hybrid DFT (HSE06) predicts that a 2D sheet of Zr₂TeSe₃ (remark: doubtful: it includes the strain energy of another functional's geometry) has a ΔE_mix vs. isostructural 2D ZrTe₂ and 2D ZrSe₂ of 16.52 meV atom⁻¹.
DFT (LDA) gives the (110) face of PtIr₄ in #87 (slab thickness = 12.9 Å) (remark: doubtful: it includes the strain energy of another functional's geometry) a surface energy σ of 3.76 J m-2.
hybrid DFT (HSE06) predicts that the (112̄0) face of Zn₂SeTe in #156 (slab thickness = 6.2 Å) has an IP of 6.15 eV.
DFT (LDA) predicts that the (001) surface of CuSe2 in Pa-3 (12.1 Å film) has a surface energy σ of 0.36 J m-2.
DFT (LDA) predicts that the (11-20) surface of CuPt-ordered InGaP2 in R3m (8.0 Å film) (remark: doubtful: it includes the strain energy of another functional's geometry) has a surface energy σ of 0.81 J m-2.
optB88-vdW gives ZrGeSi in #43 (remark: doubtful: it includes the strain energy of another functional's geometry) a ΔHf of -0.47 eV atom⁻¹.
DFT (PBE) gives AgNi in #187 a ⟨vF⟩ of 2.866 10⁵ m/s and a maximum site-projected spin moment of 0.233 Bohr magnetons.
PET-OMat-S (machine-learned potential) predicts that Ag₃CaLi₂ in #164 has an elastic Debye temperature θD of 212.2 K.
DFT (LDA) gives the (101̄0) face of Al₃Cu₂ in #164 (slab thickness = 14.4 Å) (remark: doubtful: it includes the strain energy of another functional's geometry) a surface energy σ of 1.74 J m-2.
DFT (LDA) predicts that the (110) face of ZrGeTe₄ in #36 (slab thickness = 11.5 Å) has a conduction band minimum below the vacuum level of 4.48 eV.
When TiO2 (rutile, P42/mnm) is measured, the mean surface energy is 2.2 J/m² (calorimetry). DFT (PBEsol) predicts that the (001) face of baddeleyite-type TiO₂ in #14 (slab thickness = 12.3 Å) (remark: doubtful: the reference from which the result counts may be unsound) has a surface energy σ of 0.99 J m-2.
DFT (LDA) predicts that the neutral H interstitial (Hᵢ) in HgCdI₄ in #115 (24-atom supercell, referenced to the pure elements) (remark: doubtful: it includes the strain energy of another functional's geometry) has an E_f of 1.27 eV.
DFT (r2SCAN) predicts that Al2PAs in R3m (remark: doubtful: it includes the strain energy of another functional's geometry) has a ΔHf of -0.68 eV atom⁻¹.
DFT (PBEsol) predicts that the (110) face of ThGe₂ in #141 (slab thickness = 7.1 Å) has a vacuum work function of 3.86 eV.
DFT (PBE) predicts that a 2D sheet of WS₂ has an IP of 5.73 eV.
DFT (PBEsol) predicts that the (010) surface of VWSi4 in Cmmm (11.7 Å film) has a surface energy σ of 2.59 J m-2.
DFT (PBEsol) predicts that a substitutional Pb impurity at the Bi site (Pb_Bi) in Al₄Bi₂O₉ in #55 (substitution level 1/4) has a theoretical widest gap in the density of states around EF of 2.463 eV and a theoretical E_gap (HOMO-LUMO) of 0.000 eV.
r2SCAN+D3(BJ) gives the (001) face of Al₂Ga₂GeO₈ in #12 (slab thickness = 22.9 Å) a theoretical band-gap energy of 2.19 eV.
DFT (LDA) predicts that the (11-20) surface of HCdOCl in P63mc (9.1 Å film) has a conduction band minimum below the vacuum level of 4.52 eV.
PET-MAD-S 1.6 (machine-learned potential) gives the (100) face of SnMg₂SiN₄ in #82 (slab thickness = 11.8 Å) a surface energy σ of 3.14 J m-2.
DFT (r2SCAN) predicts that the (001) face of Zr₂Cu in #139 (slab thickness = 11.0 Å) has an average nearest-neighbor distance of 2.816 Å, a z_max − z_min of the slab's atomic positions of 8.824 Å and a shortest interatomic distance d_min of 2.799 Å.
DFT (r2SCAN) predicts that a substitutional P impurity at the N site (P_N) (site 6 of 6) in AlInN₂ in #8 (substitution level 1/18) has a lattice parameter a of 12.32 Å, a length of lattice vector b of 3.334 Å, a lattice parameter c of 8.051 Å, an average distance from the dopant site to its 4 nearest neighbors of 2.339 Å and a change in average atomic volume of 3.316 %.
rev-vdW-DF2 predicts that the (001) face of FeB-type TiSi in #62 (slab thickness = 7.4 Å) has a vacuum work function of 4.29 eV.
hybrid DFT (HSE06) gives a substitutional Sb impurity at the Sn site (Sb_Sn) (site 2 of 2) in Sn₄PbTe₅ in #139 (with 12.5% antimony) (remark: doubtful) a total spin moment per cell of 0.000 Bohr magnetons and a maximum site-projected spin moment of 0.000 Bohr magnetons.
Measurements on SiO2 (P3221) find a volume of 12.56 Å³/atom (diffraction). DFT (PBE) gives SiO2 in Pna21 an atomic volume of 15.5 A^3/atom.
PBE+D3(BJ) predicts that the (111) face of fluorite-type Ga₂Au (slab thickness = 3.6 Å) (remark: doubtful) has a density of states within about 0.2 eV of the Fermi energy of 0.350 states/eV per atom.
rSCAN gives HfK₄CS₆ in #44 a theoretical band-gap energy of 2.19 eV.
MACE-MPA-0 (machine-learned potential) predicts that the (110) surface of WMoGeSi3 in P4mm (6.9 Å film) has a surface energy σ of 1.81 J m-2.
hybrid DFT (HSE06) predicts that the (112̄0) face of In₂CS in #156 (slab thickness = 7.6 Å) has a theoretical band-gap energy of 1.18 eV.
DFT (LDA) gives the (001) face of VTiSi₄ in #13 (slab thickness = 8.1 Å) a vacuum work function of 4.38 eV.
DFT (LDA) predicts that a neutral Sn monovacancy (V_Sn) in SnSi₁₁ in #146 (48-site supercell) has an average outward movement of the atoms coordinating the defect site of -0.459 Å and a maximum change in position of a host atom of 0.476 Å.
DFT (r2SCAN) predicts that a substitutional S impurity at the N site (S_N) (next to 2 Hf, 1 Ti and 3 Zr) in TiZr₂HfN₄ in #10 (with 12.5% sulfur) has a lattice parameter a of 5.591 Å, a length of lattice vector b of 3.261 Å, a lattice parameter c of 5.621 Å, an average distance from the dopant site to its 6 nearest neighbors of 2.468 Å and a change in average atomic volume of 6.835 %.